TeO3 (R-3c)
functional: DFT (r2SCAN)
volume: 11.5 Å³ per atom
measured: volume 11.35 Å³/atom (diffraction)

BaSrSi (F-43m)
functional: MACE-MPA-0+D3(BJ) (machine-learned potential)
volume: 36.7 Å³ per atom

SrPd<sub>2</sub>GaSn (P4/nmm)
functional: DFT-PBEsol
volume: 21.2 Å³ per atom

Rh<sub>6</sub>Mg<sub>4</sub>InGa (I4/mmm)
functional: hybrid DFT (HSE06)
volume: 14.7 Å³ per atom

V<sub>2</sub>Pd<sub>3</sub> (P2<sub>1</sub>/m)
functional: DFT-PBEsol
volume: 13.8 Å³ per atom

MgCu<sub>2</sub>In (P6<sub>3</sub>/mmc)
functional: DFT (r2SCAN)
volume: 16.5 Å³ per atom

Hf<sub>2</sub>ZrCrN<sub>4</sub> (Pmmm)
functional: HISS
volume: 11.1 Å³ per atom

AuNi<sub>3</sub>Sn<sub>3</sub> (Cm)
functional: DFT-PBEsol
volume: 16.9 Å³ per atom

RbNaTeBr6 (P312)
functional: DFT-PBEsol
volume: 38.2 Å³ per atom

RuWPt<sub>4</sub>Al<sub>8</sub> (C2/m)
functional: PET-OMat-S (machine-learned potential)
volume: 15.7 Å³ per atom

Cd<sub>3</sub>SeTe<sub>2</sub> (Cc)
functional: MACE-MPA-0+D3(BJ) (machine-learned potential)
volume: 32.8 Å³ per atom

strontium selenite (Pnma)
functional: DFT-PBEsol
volume: 15.0 Å³ per atom
measured: SrSeO3 (P21/m): volume 15.29 Å³/atom (295 K, diffraction)